Task: estimate the MACE-MPA-0 (machine-learned potential) result for InAgO [Cmme] (remark: without LO-TO splitting).
Answer: highest zone-center phonon 447 cm⁻¹

Task: estimate the PET-OMAD-S (machine-learned potential) result for Y2ScAlN4 [P4mm] (remark: without LO-TO splitting).
Answer: highest zone-center phonon 784 cm⁻¹

Q: What does GFN1-xTB (tight binding) give for ordered InP0.5As0.5 [P-4m2, no. 115] (-1.2% biaxial strain in the (001) plane) (remark: without LO-TO splitting)?
A: The highest zone-center phonon is 331 cm⁻¹.

Task: estimate the DFT (r2SCAN) result for rock-salt AgBr [Fm-3m] (remark: without LO-TO splitting).
Answer: highest zone-center phonon 83 cm⁻¹
Measurements on it find a highest zone-centre phonon of 79 cm⁻¹ (290 K, far-infrared reflection).

Task: estimate the SevenNet-l3i5 (machine-learned potential) result for Ti3Sn [Pm-3m, no. 221] (+1.5% uniaxial strain along [001], other dimensions held) (remark: without LO-TO splitting).
Answer: highest zone-center phonon 184 cm⁻¹

Task: estimate the DFT (PBEsol) result for Sc2AlN3 [Immm, no. 71] (remark: without LO-TO splitting).
Answer: highest zone-center phonon 624 cm⁻¹

Task: estimate the PET-MAD-S 1.6 (machine-learned potential) result for Pb3Si3Sb8 [Pm, no. 6] (remark: without LO-TO splitting).
Answer: highest zone-center phonon 375 cm⁻¹

Task: estimate the MACE-MPA-0 (machine-learned potential) result for NaBiO3 [R3c, no. 161] (on the lattice of NaNbO3) (remark: without LO-TO splitting).
Answer: highest zone-center phonon 717 cm⁻¹

Task: estimate the DFT (r2SCAN) result for zinc blende CdTe (+1.6% uniaxial strain along [001], other dimensions held) (remark: without LO-TO splitting).
Answer: highest zone-center phonon 133 cm⁻¹
When unstrained CdTe (F-43m) is measured, the highest zone-centre phonon is 141 cm⁻¹ (Raman scattering).

Task: estimate the PET-OMat-S (machine-learned potential) result for Hf2ZrTiO8 [P-42m, no. 111] (+1.5% biaxial strain in the (001) plane, other dimensions held) (remark: without LO-TO splitting).
Answer: highest zone-center phonon 706 cm⁻¹

Q: What does DFT (r2SCAN) give for VNiSi [F-43m, no. 216] (remark: without LO-TO splitting)?
A: The highest zone-center phonon is 331 cm⁻¹.

Q: What does MEAM (force field) give for α-Ti [P63/mmc, no. 194] (+0.5% biaxial strain in the (0001) plane) (remark: without LO-TO splitting)?
A: The highest zone-center phonon is 215 cm⁻¹.

Q: What does DFT (PBEsol) give for rock salt VC [Fm-3m, no. 225] (at 3 GPa) (remark: without LO-TO splitting)?
A: The highest zone-center phonon is 579 cm⁻¹.

Q: What does DFT (PBEsol) give for antifluorite Na2Se [Fm-3m] (-1% biaxial strain in the (110) plane) (remark: without LO-TO splitting)?
A: The highest zone-center phonon is 185 cm⁻¹.

Q: What does DFT (PBE) give for ScAlIn2N4 [P2/m, no. 10] (+2% biaxial strain in the (001) plane) (remark: without LO-TO splitting)?
A: The highest zone-center phonon is 590 cm⁻¹.

Task: estimate the DFT (PBE) result for PbSnSe2 [R-3m, no. 166] (remark: without LO-TO splitting).
Answer: highest zone-center phonon 136 cm⁻¹

Task: estimate the DFT (PBEsol) result for trigonal LiNbO3 (remark: without LO-TO splitting).
Answer: highest zone-center phonon 877 cm⁻¹
Experimentally, LiNbO3 (R-3) has a highest zone-centre phonon of 738 cm⁻¹ (powder, Raman scattering).

Task: estimate the DFT (PBE) result for GaAlAsSb [R3m, no. 160] (-2% biaxial strain in the (0001) plane) (remark: without LO-TO splitting).
Answer: highest zone-center phonon 345 cm⁻¹

Q: What does PET-OMat-S (machine-learned potential) give for In2Ga2As3Bi [P3m1, no. 156] (remark: without LO-TO splitting)?
A: The highest zone-center phonon is 220 cm⁻¹.

Task: estimate the PET-OMat-S (machine-learned potential) result for ordered Ge0.25Si0.75O2 [Immm, no. 71] (+3% biaxial strain in the (010) plane, other dimensions held) (remark: without LO-TO splitting).
Answer: highest zone-center phonon 812 cm⁻¹

Task: estimate the CHGNet 0.3.0 (machine-learned potential) result for NiCu3 [Pm-3m, no. 221] (on the lattice of PtCu3) (remark: without LO-TO splitting).
Answer: highest zone-center phonon 151 cm⁻¹

Task: estimate the DFT (PBEsol) result for a free-standing 2D crystal of InBiPBr (+4% biaxial strain in its plane) (remark: without LO-TO splitting).
Answer: highest zone-center phonon 241 cm⁻¹

Task: estimate the DFT (r2SCAN) result for hexagonal close-packed Ir (remark: without LO-TO splitting).
Answer: highest zone-center phonon 198 cm⁻¹

Task: estimate the DFT (PBEsol) result for cubic CeO2 (+1.5% biaxial strain in the (111) plane) (remark: without LO-TO splitting).
Answer: highest zone-center phonon 427 cm⁻¹
When unstrained CeO2 (fluorite, Fm-3m) is measured, the highest zone-centre phonon is 465 cm⁻¹.

Q: What does GFN1-xTB (tight binding) give for hexagonal close-packed Rh (at 3 GPa) (remark: without LO-TO splitting)?
A: The highest zone-center phonon is 190 cm⁻¹.

Task: estimate the SevenNet-0 (machine-learned potential) result for BaSrSnTiO6 [Pmmm, no. 47] (remark: without LO-TO splitting).
Answer: highest zone-center phonon 722 cm⁻¹

Task: estimate the rVV10 result for B3N2P [P63/mmc, no. 194] (remark: without LO-TO splitting).
Answer: highest zone-center phonon 1519 cm⁻¹

Task: estimate the MACE-MPA-0 (machine-learned potential) result for PbTa4C4Sn [P3m1, no. 156] (remark: without LO-TO splitting).
Answer: highest zone-center phonon 563 cm⁻¹

Q: What does Tersoff (force field) give for ordered Si0.5Ge0.5 [P63mc, no. 186] (-1.5% biaxial strain in the (0001) plane) (remark: without LO-TO splitting)?
A: The highest zone-center phonon is 526 cm⁻¹.
When Si0.5Ge0.5 (diamond-type random alloy, Fd-3m) is measured, the highest zone-centre phonon is 490 cm⁻¹ (film, 300 K, Raman scattering).

Task: estimate the DFT (PBEsol) result for fergusonite YNbO4 (+1.5% uniaxial strain along [001]) (remark: without LO-TO splitting).
Answer: highest zone-center phonon 791 cm⁻¹
Measurements on unstrained YNbO4 (M fergusonite (monoclinic), C2/c) find a highest zone-centre phonon of 815 cm⁻¹ (powder, Raman-active modes only, Raman spectroscopy).

Task: estimate the DFT (PBE) result for Rb2PdC2 [P-3m1, no. 164] (+1.5% biaxial strain in the (0001) plane) (remark: without LO-TO splitting).
Answer: highest zone-center phonon 1824 cm⁻¹
In the lab, unstrained Rb2PdC2 (P-3m1) shows a highest zone-centre phonon of 1842 cm⁻¹ (powder, Raman).

Task: estimate the SevenNet-l3i5 (machine-learned potential) result for WTaGeSi3 [P4mm, no. 99] (remark: without LO-TO splitting).
Answer: highest zone-center phonon 429 cm⁻¹